CoNiSiP [Pmc21, no. 26] by DFT (r2SCAN) -> total magnetic moment per atom 0.0 Bohr magnetons per atom
SnS2 [Pmmn, no. 59] by derived from a calculation of effective masses (r²SCAN on HSE06+D3's structure, without spin-orbit coupling) -> mh* (lightest in-plane direction, r2SCAN) 0.44 m0, intralayer anisotropy factor of mh* (largest/smallest, r2SCAN functional) 113.7
BiIBrCl [Pnma, no. 62] by hybrid DFT (HSE06) -> computed VBM–CBM gap 3.1 eV
Li5Bi6 [Immm] by r²SCAN+rVV10 -> atomic volume 25 Å³/atom
spinel CdAl2Se4 by hybrid DFT (HSE06) -> computed minimum vertical gap between the valence and conduction bands 2.47 eV, ρ 5.01 g/cc, formation energy with respect to competing phases 46 meV per atom [experimental value: density = 5.13 g/cm³ (spinel, high-pressure phase, made at 4.5 GPa and 400 C, X-ray density); CdAl2Se4 (I-4): band gap = 2.95 eV (single crystal, 295 K, transmittance and reflectance)]
PbSn4SiO4(PO4)2 [Iba2, no. 45] by r²SCAN+rVV10 -> atomic volume 16 Å³/atom
huntite-type YGa3(BO3)4 by DFT (r2SCAN) -> formation enthalpy -2.6 eV/atom
Pb3Te2Se [P-3m1, no. 164] by hybrid DFT (HSE06) -> computed minimum vertical gap between the valence and conduction bands 1.01 eV
TaW3B4 [Pmm2, no. 25] by DFT (r2SCAN) -> formation enthalpy -0.5 eV/atom
BeAuScS3 [P3m1] by DFT (r2SCAN) -> atomic volume 19 Å³/atom
ZrBeB4 [Cmmm, no. 65] by DFT-PBE -> ρ 4.59 g/cc, formation energy with respect to competing phases 12 meV per atom, cohesive energy (E_coh) 6.32 eV/atom, total DOS at the Fermi energy 0.16 per eV per atom
NaScTe2 [R-3m] by r²SCAN+rVV10 -> atomic volume 28 Å³/atom
L10 TiGa by phonons alone in PBEsol, at 300 K -> 300 K mean free path of conduction electrons 6.7 nm
PbICl3 [C2/m, no. 12] by hybrid DFT (HSE06) -> computed VBM–CBM gap 2.5 eV
La2RhPtP2 [P-6m2] by PBEsol with the coupling to phonons -> linear specific heat coefficient 7.02 mJ/(mol K²)
In2(NO2)Cl5 [Amm2], start: r²SCAN by GW (G₀W₀@r²SCAN) -> computed VBM–CBM gap 5.0 eV